(C5H5NBr)(BF4) (C2/c): theory against experiment

Volume. Experiment gives 12.44 Å³/atom (273 K, diffraction). Calculations give 12.18 Å³/atom with DFT-r2SCAN and 11.54 Å³/atom with r²SCAN+rVV10.